Formula; Symmetry; Case; observed; Functional; Remark; Highest zone-center phonon [cm⁻¹]
rock-salt AlN; -; biaxial ε∥ = -1.6%, (111) plane; AlN (F-43m): highest zone-centre phonon 646 cm⁻¹ (film, infrared spectroscopic ellipsometry); PET-MAD-S 1.6 (machine-learned potential); without LO-TO splitting; 490
VTe₂; -; two-dimensional crystal; -; MACE-MPA-0 (machine-learned potential); without LO-TO splitting; 248
NaO3Cl; P21/m; -; NaO3Cl (P213): highest zone-centre phonon 984 cm⁻¹ (Raman); PBEsol+D3; without LO-TO splitting; 952
CsCl-type RuSi; Pm-3m; +2% biaxial strain in the (001) plane; -; DFT (PBEsol); without LO-TO splitting; 218
HfCl₄; P2/c, #13; -; -; PBE+D3(BJ); without LO-TO splitting; 385
Ge7Si; Pmm2; -; -; PET-MAD-S 1.6 (machine-learned potential); without LO-TO splitting; 380
ordered Sn₀.₅Si₀.₅O₂; Cmmm, #65; +1% (010) biaxial strain, out-of-plane dimension fixed; -; DFT (PBEsol); without LO-TO splitting; 804
ordered Sn₀.₂₅Ge₀.₅Si₀.₂₅O₂; Pmmm, #47; -; -; DFT (PBE); without LO-TO splitting; 832
KSr₂AsBr₂; P6̄m2, #187; -; -; PBE+D3(BJ); without LO-TO splitting; 191
Mn3Co3In2N2; Pmmm; -; -; MACE-MPA-0 (machine-learned potential); without LO-TO splitting; 439
ordered In₀.₆Al₀.₄As₀.₈P₀.₂; R3m, #160; -; -; MACE-MPA-0 (machine-learned potential); without LO-TO splitting; 412
SbGa4As5; I-4; -; -; DFT (PBEsol); without LO-TO splitting; 248